Calculated properties

Ga3PAs2 (Imm2, no. 44), (100) surface, 7.9 Å film
functional: r²SCAN
valence band maximum below the vacuum level: 5.36 eV

VSe, (11-20) film, about 7 Å thick, with S for the outermost Se
functional: GGA-PBE
average DOS within approximately ±0.4 eV of the Fermi level: 1.025 states/eV per atom
DOS spin polarization near E_F: 47.63 %
highest spin magnetic moment among all atomic sites: 1.841 Bohr magnetons

ordered Ga0.5Al0.5Sb (Pmc21, no. 26)
functional: HSE06@PBE
computed band gap: 0.95 eV

InAl3O6 (R3)
functional: GGA-PBE
mass density: 4.976 g/cc
mean nearest-neighbour (NN) spacing: 1.912 angstrom
a-axis length: 5.005 angstrom
lattice parameter c: 13.46 angstrom
mean Al–neighbor distance (6 nearest neighbors): 1.953 angstrom

HfZrCN (P3m1, no. 156), (11-20) surface, 9.6 Å film
functional: r²SCAN
average DOS within approximately ±0.2 eV of the Fermi level: 0.397 states/eV per atom

NaCl-type sodium hydride, (001) surface, 16.8 Å film
functional: HSE06@PBE
valence band maximum below the vacuum level: 4.91 eV

Tl3Zn (Imm2, no. 44)
functional: GGA-PBEsol
mass density: 10.88 g/cc
mean nearest-neighbour (NN) spacing: 2.922 angstrom
a-axis length: 3.468 angstrom
length of lattice vector b: 9.427 angstrom
lattice parameter c: 6.335 angstrom
mean Tl–neighbor distance (12 nearest neighbors): 3.414 angstrom

Pb2ZrTiO6 (P4mm), neutral Zr-on-Pb antisite (site 2 of 2), 30-atom cell, from the pure elements
functional: GGA-PBE
remark: doubtful: it includes the strain energy of another functional's geometry
formation energy E_f: -1.72 eV

YSc (P-6m2, no. 187), Vac_Sc^{×} defect, under -2.4% of biaxial strain in the (0001) plane, 36-atom cell
functional: GGA-PBEsol
average nearest-neighbor outward relaxation at the defect site: 0.020 angstrom
largest displacement magnitude among host-lattice atoms: 0.065 angstrom

LiMg2Ga (Fm-3m), In substituting for Li, 1 in 8
functional: LDA
substitution energy E_sub: 0.69 eV

NbMoS2Se2 (P3m1), W substituting for Mo, 1 in 4
functional: r2SCAN+D3(BJ)
a-axis length: 3.313 angstrom
lattice parameter c: 12.54 angstrom
mean dopant–neighbour distance over the 6 closest atoms: 2.478 angstrom
per-atom volume change ΔV/V_0: -0.007 %

Hf3Zr2TiN6 (C2/m, no. 12), (100) surface, 9.5 Å film
functional: GGA-PBEsol
surface energy: 2.91 J/m2

SnGeS2Se2 (Pm, no. 6), free-standing 2D crystal, 4 layers
functional: PBE+D3(BJ)
remark: doubtful
electron work function: 5.35 eV

Mo8MnCoPt2Ni4 (I4/mmm, no. 139)
functional: GGA-PBEsol
net magnetization: 0.08 Bohr magnetons per atom

ordered TiSe1.5Te0.5 (P3m1, no. 156), As_Se defect (site 3 of 3), 1 in 12
functional: LDA
average DOS within approximately ±0.4 eV of the Fermi level: 0.640 states/eV per atom

CdZnSSe (Pmm2, no. 25), P_S defect, 1 in 8
functional: PET-OMat-S+D3(BJ) (machine-learned potential)
substitution energy E_sub: 1.96 eV

InGa2Al2As5 (R3m, no. 160), (11-20) surface, 8.1 Å film
functional: GGA-PBEsol
surface energy: 0.66 J/m2

Hf2N2ClBr (R3m)
functional: LDA
cell volume per atom: 16.7 Å^3/atom

PtPdAuIn (Pmm2, no. 25)
functional: PET-MAD-S 1.6 (machine-learned potential)
bulk elastic modulus: 139 GPa

Hf2GeSiO8 (I-4, no. 82), Sb_Si defect, 1 in 5
functional: GGA-PBE
a-axis length: 4.880 angstrom
lattice parameter c: 10.64 angstrom
mean dopant–neighbour distance over the 4 closest atoms: 1.998 angstrom
per-atom volume change ΔV/V_0: 2.367 %

hafnium tetrachloride (HfCl4) (P-1, no. 2), Se_Cl defect (2-fold site), 1 in 24
functional: PBE+D3(BJ)
a-axis length: 6.201 angstrom
length of lattice vector b: 6.356 angstrom
lattice parameter c: 7.339 angstrom
mean dopant–neighbour distance over the 2 closest atoms: 2.712 angstrom
per-atom volume change ΔV/V_0: 0.229 %

Al4As3F3 (Cm), (010) surface, 5.9 Å film
functional: GGA-PBE
surface energy: 0.48 J/m2

cubic scandium dodecaboride, (001) surface, 7.4 Å film
functional: PW91
electron work function: 5.26 eV

oP10-iron tetraboride, (010) surface, 7.9 Å film
functional: LDA
remark: doubtful
electron work function: 6.05 eV

Li2HfN2 (P-3m1), (10-11) surface, 10.0 Å film
functional: PBE0@PBE
computed direct gap E_g,dir: 3.044 eV

TiV2W3N6 (Imm2)
functional: r²SCAN
E_f: -1.00 eV atom⁻¹

CoMn (Pm-3m, no. 221), (110) surface, 7.9 Å film
functional: GGA-PBEsol
average DOS within approximately ±0.2 eV of the Fermi level: 1.189 states/eV per atom
DOS spin polarization near E_F: 29.79 %
highest spin magnetic moment among all atomic sites: 3.212 Bohr magnetons

CoNi3Si8 (Pm-3m), neutral Ni-on-Si antisite, 24-atom cell
functional: MS2
average DOS within approximately ±0.4 eV of the Fermi level: 0.306 states/eV per atom

orthorhombic germanium selenide, free-standing 2D crystal, 3 layers
functional: LDA
valence band maximum below the vacuum level: 4.76 eV
experiment: GeSe (orthorhombic (GeS-type, Pnma)): ionisation energy = 5.47 eV (photoemission)

WC-type tantalum carbide, (11-20) surface, 4.5 Å film
functional: GGA-PBE
average DOS within approximately ±0.2 eV of the Fermi level: 0.528 states/eV per atom

3R graphite (carbon), free-standing 2D crystal, 2 layers
functional: HSE
remark: doubtful
electron work function: 4.33 eV
experiment: C (graphene): work function = 4.5 eV (monolayer, undoped)

NiNbO4 (P2/c, no. 13), (001) surface, 5.0 Å film
functional: r²SCAN
highest spin magnetic moment among all atomic sites: 0.813 Bohr magnetons